First-principles data

AuTi, slab model of the (110) surface, about 7 Å thick, with Pt for the outermost Au | DFT-PBEsol | work function: 4.15 eV
Sc2InBN4 in Cm, #8, (010) facet, 3.4 Å film | DFT-PBEsol (remark: doubtful: the cells may differ in a second way, such as a distortion that only some of them made, so their differences needn't come from the stated change) | surface energy: 0.59 J/m²
WO3 in Pm-3m, neutral W vacancy, 32-atom cell, O-rich | DFT-PBE (remark: doubtful: it includes the strain energy of another functional's geometry) | formation energy: 9.24 eV
TiHfPbSrO6 in I-4, #82 | DFT (LDA) | volume: 12.4 Å³ per atom
rhombohedral MoS2, two-dimensional crystal, 4 layers | PBE+D3(BJ) (remark: doubtful) | electron affinity: 4.20 eV [observed: MoS2 (P63/mmc): electron affinity 4 eV]
Ba5Si3 in P4/ncc | vdW-DF-cx (remark: doubtful: it includes the strain energy of another functional's geometry) | formation energy: -0.51 eV per atom [observed: formation enthalpy -339.2 kJ/mol, or -0.4394 eV/atom (powder, Knudsen effusion vapour pressures)]
ordered In0.4Ga0.2Al0.4P in Cm, #8, neutral In vacancy (V_In) (site 2 of 2), 30-atom cell | PBEsol+D3(BJ) (remark: doubtful) | net spin moment of the cell: 0.939 μB
SnZnTe3 in R3m, #160, (11-20) facet, 8.4 Å film | MACE-MPA-0 (machine-learned potential) | surface energy: 0.01 J/m²
SnVSe4 in P2/m, #10, two-dimensional crystal, 1 layer | PBE+D3(BJ) | mean distance to the nearest neighbour: 2.546 Å | height between the outermost atoms: 3.164 Å | lattice constant a: 3.498 Å | lattice constant b: 6.593 Å
ordered Cd0.25Mg0.25Zn0.5S0.75Se0.25 in Cm, #8 | DFT (r2SCAN) | mean distance from Zn to its 4 nearest neighbours: 2.383 Å | mean distance from Mg to its 4 nearest neighbours: 2.468 Å
ordered In0.5Ga0.25Al0.25Sb in Cm, #8 | PET-OMAD-S (machine-learned potential) | shear modulus (Hill average): 24.04 GPa | Young's modulus (Hill average): 61.26 GPa
AlBiSc2O6 in R-3, #148 | DFT-PBE | static dielectric constant: 25.7
Ga3AsSb2 in Pm, #6, Ga-site Ti (Ti_Ga) (site 3 of 6), 1 in 12 | DFT (r2SCAN) (remark: doubtful: it includes the strain energy of another functional's geometry) | substitution energy: 1.12 eV
CuAgBr2 in P3m1, #156, (11-20) facet, 8.3 Å film | DFT (LDA) (remark: doubtful: it includes the strain energy of another functional's geometry) | surface energy: 0.23 J/m²
AgTi3 in P63/mmc, #194, neutral Ti self-interstitial (Ti_i), 24-atom cell, Ag-rich | DFT (LDA) (remark: doubtful: it includes the strain energy of another functional's geometry) | formation energy: 0.02 eV
In5As2Sb3 in I-4m2 | DFT (LDA) (remark: doubtful: it includes the strain energy of another functional's geometry) | formation energy: -0.10 eV per atom
InAl2N3 in Cmc21, #36 | DFT-PBE | shear modulus (Hill average): 94.97 GPa | Young's modulus (Hill average): 239.8 GPa | energy of mixing from InN and AlN in the P63mc structure: 11.57 meV/atom | Poisson's ratio (Hill average): 0.262 | Vickers hardness (empirical estimate): 14.34 GPa | longitudinal speed of sound in a polycrystal: 7.840 km/s
ordered Ga0.5Al0.5As in Pmn21, #31, (100) facet, 6.0 Å film | HSE06@PBE | ionization potential: 5.61 eV
KO3Cl phase II in R3m, Rb substituting for K, 1 in 7 | PET-OMat-S (machine-learned potential) (remark: doubtful: it relaxed to a cell whose proportions differ from the given one's by over 8%) | substitution energy: 0.00 eV
AlCoFe2 in P4/mmm, #123, neutral Co vacancy (V_Co), 32-atom cell | DFT-PBE | density of states within about 0.4 eV of the Fermi level: 0.853 states/eV per atom | spin polarisation near the Fermi level: -52.95 % | net spin moment of the cell: 46.19 μB | largest spin moment on one atom: 2.441 μB
HfZr3TiN5 in R3m | DFT (r2SCAN) | lattice constant a: 3.193 Å | lattice constant c: 38.99 Å
Ga3AlP4 in I-42m | DFT-PBEsol | formation energy: -0.45 eV per atom
AlGa2P2As in P3m1, #156, (11-20) facet, 3.9 Å film | r²SCAN+D3(BJ)-ATM (remark: doubtful: it includes the strain energy of another functional's geometry) | surface energy: 0.80 J/m²
L12-ordered Au3Ag | DFT-PBE | formation energy: -0.05 eV per atom